Calculated properties

Task: estimate the HSE06 result for Li₃TaSSe₃ (R3m, rhombohedral).
Answer: theoretical VBM–CBM gap 3.67 eV

Q: What does HSE06 give for CuNbO₃ (C2/m, monoclinic) (+2.4% biaxial strain in the (001) plane)?
A: The theoretical VBM–CBM gap is 2.09 eV.
As measured, unstrained CuNbO3 (C2/m) has a band gap of 1.89 eV (powder, diffuse reflectance).

Q: What does HSE06 give for ilmenite-type LiNbO₃ (+0.5% biaxial strain in the (0001) plane)?
A: The theoretical VBM–CBM gap is 5.49 eV.
Experimentally, unstrained LiNbO3 (R3c) has an optical gap of 3.78 eV.

Task: estimate the r2SCAN result for HfTiSe2Te2 (P3m1).
Answer: theoretical VBM–CBM gap 0.00 eV

Q: What does TPSSh give for Al₂Te₃ (Cc, monoclinic) (at 1.5 GPa)?
A: The theoretical VBM–CBM gap is 2.05 eV.
When Al2Te3 (hexagonal, P63mc) at ambient pressure is measured, the band gap is 2.3 eV.

Task: estimate the HSE06 result for IrO₃ (R-3c, rhombohedral).
Answer: theoretical VBM–CBM gap 0.00 eV

Q: What does HSE06 give for TaMoAsP (Imm2, orthorhombic) (on the lattice of TaNbAsP)?
A: The theoretical VBM–CBM gap is 0.00 eV.

Q: What does HSE06 give for WVC2 (P-6)?
A: The theoretical VBM–CBM gap is 0.00 eV.

Task: estimate the r²SCAN50+SOC result for Hf2PtS6 (P-3m1) (-1% uniaxial strain along [11-20]).
Answer: theoretical VBM–CBM gap 3.87 eV

Q: What does HISS give for Cu₂HgSiSe₄ (I-42m, tetragonal)?
A: The theoretical VBM–CBM gap is 1.51 eV.

Q: What does PBEsol give for Pd₅In (P-6m2, hexagonal) (on the lattice of Ag5In)?
A: The theoretical VBM–CBM gap is 0.00 eV.

Q: What does M06-2X give for TaPtAl (F-43m, cubic) (-1.2% uniaxial strain along [110])?
A: The theoretical VBM–CBM gap is 3.43 eV.